DFT-HSE06 gives HgHfCl6 (#148) (+4.5% strain along [0001], no Poisson relaxation) a calculated lowest direct bandgap of 3.282 eV.
DD-RSH-CAM predicts that Sc5AlN6 (#65) has a calculated lowest direct bandgap of 1.447 eV.
DD-RSH-CAM gives Rb3LaBr6 (#12) a calculated lowest direct bandgap of 7.588 eV.
TASK gives InGa2TeSe2 (#156) (under biaxial strain of +3.6% in the (0001) plane) a calculated lowest direct bandgap of 0.421 eV.
Experimentally, Ba2BiTaO6 (R-3) has a band gap of 3.2 eV (film, 40 nm, optical absorption). DFT-HSE06 gives Ba2BiTaO6 (C2/m) a calculated lowest direct bandgap of 3.591 eV.
Measurements on unstrained SnS (orthorhombic, Pnma) find a smallest direct gap of 1.3 eV. DFT-HSE06 gives alpha-SnS (#62) (under biaxial strain of -1.5% in the (001) plane) a calculated lowest direct bandgap of 1.618 eV, an E_strain of 1.377 meV/atom and a mean biaxial stress (tension positive) of -0.596 GPa.
r2SCANh gives AuAsO4 (C2/c) (on the lattice of AuPO4) a calculated lowest direct bandgap of 3.389 eV.
DFT-HSE06 predicts that RbLi2SbBr6 (#148) (under biaxial strain of +1.6% in the (0001) plane) has a calculated lowest direct bandgap of 3.699 eV, an E_strain of 1.693 meV/atom and a mean biaxial stress (tension positive) of 0.470 GPa.
DD-RSH-CAM predicts that CsRb3H4Se4 (P1) (-3% uniaxial strain along [100], other dimensions held) has a calculated lowest direct bandgap of 5.221 eV.
Experiment gives ScNbO4 (monoclinic wolframite-type, P2/c) a band gap of 4.8 eV (powder, UV-vis diffuse reflectance). HISS gives ScNbO4 (#88) a calculated lowest direct bandgap of 6.172 eV.
sX-LDA gives CaP3 (C2/m) a calculated lowest direct bandgap of 0.958 eV.
DD-PBE0 predicts that Mg2AlNbO6 (Fm-3m) has a calculated lowest direct bandgap of 3.557 eV.
DFT-HSE06 predicts that CsRbOsO2F4 (#8) has a calculated lowest direct bandgap of 3.187 eV.
DFT-r2SCAN predicts that BaLuO6I (#149) (under biaxial strain of +3% in the (0001) plane) has a calculated lowest direct bandgap of 2.704 eV.
r2SCAN+D3(BJ) gives Y6ZnGeN8 (P-42m) a calculated lowest direct bandgap of 0.796 eV.
DFT-r2SCAN gives Zn2Cd2SeS3 (#1) a calculated lowest direct bandgap of 1.624 eV.